Calculated properties

With GGA-PBE, we obtain for 4H-barium manganese trioxide in P6_3/mmc, #194 a largest atomic magnetic moment of 2.27 μ_B, a magnetic polarization J of 0.00 T and an energy of the lowest non-ferromagnetic order relative to the ferromagnetic state of -140 meV per magnetic atom. Experiment gives BaMnO3 (P63cm) an ordered moment of 1.31 μB (for Mn, at 1.7 K, by neutron diffraction, on a powder).
With r2SCAN disordered spins, mean field, we obtain for A-site-ordered perovskite ThMn4Cu3O12 (transition: Curie) a mean-field TC from the disordered local moment (DLM) state of 2354 K.
Calculations on monoclinic ScNi2NaO6 in P2_1/m, #11 with GGA-PBE yield a total magnetic moment per atom of 0.0 Bohr magnetons per atom.
Calculations on rhombohedral Cu3TeS3Cl in R3m, #160 with HSE06 yield a theoretical E_gap of 1.8 eV.
Calculations on cubic Be4FeRe in F-43m, #216 with a learned potential, which relaxed it where DFT didn't yield a MLIP-relaxed volume of 9.19 Å3/atom, a MLFF formation energy at the MLFF-optimized geometry of -0.211 eV per atom and an energy above hull after MLIP-only relaxation of 84 meV atom⁻¹.
With r2SCAN+rVV10, we obtain for DySiS3 in R-3 a volume per atom of 23 Å3/atom.
With r²SCAN, we obtain for tetragonal VKO2 in I-42d, #122 a volumetric mass density of 3.27 g/cm³, an energy relative to competing phases of 98 meV atom⁻¹ and an E_coh of 5.04 eV per atom.
Calculations on V2C in Pnma with r²SCAN yield a total magnetic moment per atom of 0.0 Bohr magnetons per atom.
Calculations on BaBi2 in Cmcm with r2SCAN+rVV10 yield a volume per atom of 37 Å3/atom.
Calculations on Mn4AsCl5 in P2/m with r2SCAN+U+rVV10 yield a volumetric mass density of 3.60 g/cm³ and an energy relative to competing phases of -17 meV atom⁻¹.
With GGA-PBE, we obtain for Cs3AcCl6 in R-3 a volumetric mass density of 2.94 g/cm³, an energy relative to competing phases of 10 meV atom⁻¹ and an E_coh of 3.69 eV per atom.
Calculations on orthorhombic FeCoCs3O5 in Ama2, #40 with r2SCAN+U yield a largest atomic magnetic moment of 3.50 μ_B, a magnetic polarization J of 0.00 T and an energy of the lowest non-ferromagnetic order relative to the ferromagnetic state of -378 meV per magnetic atom.
Calculations on rhombohedral AlTlAs2O6 in R3, #146 with r2SCAN+rVV10 yield a shear modulus of 19 GPa and a Young's modulus (Y) of 49 GPa.
With r2SCAN+U+rVV10, we obtain for monoclinic CrScF5 in P2_1/m, #11 a volume per atom of 15 Å3/atom.
Calculations on tetragonal NiLaBaO4 in I4mm, #107 with r2SCAN+rVV10 (remark: the magnetic order is undecided) yield a total magnetic moment per atom of 0.0 Bohr magnetons per atom.
With r²SCAN, we obtain for MgPdPtCu in F-43m an E_form of -0.5 eV per atom.